According to DFT-LDA, ordered MoSe1.5Te0.5 in P3m1 (+1.5% (0001) biaxial strain) (remark: doubtful) has an effective mass of electrons of 0.67 mₑ.
At the DFT (PBE) level, Hf3SiO8 in C2/m shows an effective mass of electrons of 0.68 mₑ.
According to DFT (PBE), Sr2HfTiO6 in Amm2 (-1.6% (010) biaxial strain) has an effective mass of electrons of 1.55 mₑ.
At the DFT (PBEsol) level, Mg2SnSiN4 in I-4 (+2% biaxial strain in the (001) plane, other dimensions held) shows an effective mass of electrons of 0.24 mₑ.
According to DFT (r2SCAN), Ga4Br7 in R-3m (-0.75% (0001) biaxial strain) has an effective mass of electrons of 0.57 mₑ.
According to rev-vdW-DF2, Zn3GeO4 in R3m (remark: doubtful: the gap is so narrow that the bands may be inverted) has an effective mass of electrons of 0.16 mₑ.
At the PBEsol+D3(BJ) level, Ga8PAs6Sb in Pmm2 (-2% biaxial strain in the (001) plane) shows an effective mass of electrons of 0.04 mₑ.
At the DFT (PBE) level, Pb6S5Se in P-6m2 shows an effective mass of electrons of 0.26 mₑ.
According to revPBE, brannerite-type CdV2O6 in C2/m (remark: doubtful) has an effective mass of electrons of 1.73 mₑ.
At the DFT (PBEsol) level, PbGeSTe in R3m shows an effective mass of electrons of 0.14 mₑ.
According to DFT-LDA, ordered Ge2.5Si0.5N4 in R-3m has an effective mass of electrons of 0.37 mₑ.
According to DFT (r2SCAN), In4BP5 in Cm (-1% (001) biaxial strain) has an effective mass of electrons of 0.33 mₑ.
At the rev-vdW-DF2 level, ordered MoSe0.25Te1.75 in Pm (-1.6% (001) biaxial strain) (remark: doubtful) shows an effective mass of electrons of 0.46 mₑ.
At the DFT (PBE) level, NaLiTaNbO6 in R3 (+1.2% (0001) biaxial strain) shows an effective mass of electrons of 1.34 mₑ.
According to LDA (VWN), alpha-SnSe in Pnma has an effective mass of electrons of 0.14 mₑ.
At the r2SCAN+rVV10 level, Zn2GaAl3O8 in Cm shows an effective mass of electrons of 0.32 mₑ.
According to WC, HfSi2O6 in C222 (-1.6% (100) biaxial strain) has an effective mass of electrons of 0.56 mₑ.
According to DFT (r2SCAN), ZnSiN2 in R3m has an effective mass of electrons of 0.25 mₑ.
According to DFT (PBE), HfSi2Ge3 in P3m1 (remark: doubtful: the gap is so narrow that the bands may be inverted) has an effective mass of electrons of 0.90 mₑ.
At the PW91 level, BaHg2Si2S7 in Pc shows an effective mass of electrons of 0.47 mₑ.
At the DFT-LDA level, ZnSn3O4 in P4mm shows an effective mass of electrons of 0.49 mₑ.
According to r2SCAN+rVV10, open-framework Si (Si24) (+3% (100) biaxial strain) has an effective mass of electrons of 0.28 mₑ. In experiments on unstrained Si (Fd-3m), the electron mass is 0.26 mₑ (a conductivity mass).
According to DFT (PBEsol), NaBa4Bi3O in I4/mcm (ε_[001] = +1%, uniaxial) (remark: doubtful: the gap is so narrow that the bands may be inverted) has an effective mass of electrons of 0.39 mₑ.
At the DFT-LDA level, InGaAl2Se6 in Cm shows an effective mass of electrons of 0.21 mₑ.
At the rev-vdW-DF2 level, PbGe4SiN8 in C2/m shows an effective mass of electrons of 0.15 mₑ.
According to PW91, a sheet of InSbSeTe2 (+6% biaxial strain in its plane) has an effective mass of electrons of 0.15 mₑ.
At the DFT (PBEsol) level, La2ScAlO6 in P4/mmm shows an effective mass of electrons of 0.56 mₑ.
At the r2SCAN+rVV10 level, ScY3O6 in P-3m1 (remark: doubtful) shows an effective mass of electrons of 0.50 mₑ.
At the DFT (PBEsol) level, Pb2ZnSTe2 in P3m1 (remark: doubtful) shows an effective mass of electrons of 0.21 mₑ.
At the DFT (PBE) level, TiGe2O6 in C2 shows an effective mass of electrons of 1.51 mₑ.
According to DFT-LDA, ZrSiC2 in R3m has an effective mass of electrons of 0.49 mₑ.
According to DFT (PBE), CdS in P63mc ([11-20]–[1-100] shear strain: +2.4%) has an effective mass of electrons of 0.12 mₑ. Experiment gives unstrained CdS (phase not stated) an electron mass of 0.2 m_e (isotropic).